First-principles data

WZ AlAs
functional: DFT-PBE
volume: 23.6 Å³ per atom
experiment: AlAs (F-43m): volume = 22.67 Å³/atom (diffraction)

hexagonal HgO
functional: PBE+D3(BJ)
volume: 17.3 Å³ per atom
experiment: HgO (Imm2): volume = 16.13 Å³/atom (diffraction)

Ge
functional: optB86b-vdW
volume: 23.9 Å³ per atom
experiment: volume = 22.63 Å³/atom (diffraction)

Ni4SiGe3 [Pm], -2.25% biaxial strain in the (010) plane
functional: DFT-PBEsol
volume: 12.6 Å³ per atom

SnZrBa2O6 [P4/mmm, No. 123], +1.5% biaxial strain in the (100) plane
functional: DFT-PBEsol
volume: 14.7 Å³ per atom

Mg4NSbBr2 [I-4m2, No. 119]
functional: PET-OMAD-S (machine-learned potential)
volume: 20.8 Å³ per atom

LiFe6P4 [P-6m2]
functional: SevenNet-0 (machine-learned potential)
volume: 11.1 Å³ per atom

Bi3Sb2Te5 [R-3m, No. 166]
functional: DFT-PBEsol
volume: 31.1 Å³ per atom

In3CuAs2Se2 [P-4m2, No. 115], +3% uniaxial strain along [110]
functional: PBE+D3(BJ)
volume: 26.7 Å³ per atom

TaSbS5 [Pm, No. 6]
functional: DFT-PBE
volume: 36.4 Å³ per atom

BiSbTe3 [P3m1, No. 156], at 1 GPa
functional: PBEsol+D3
volume: 31.7 Å³ per atom

Sb2Te3 [Immm, No. 71], at 2 GPa
functional: rev-vdW-DF2
volume: 31.6 Å³ per atom
experiment: Sb2Te3 (R-3m) at ambient pressure: volume = 31.97 Å³/atom (302 K, diffraction)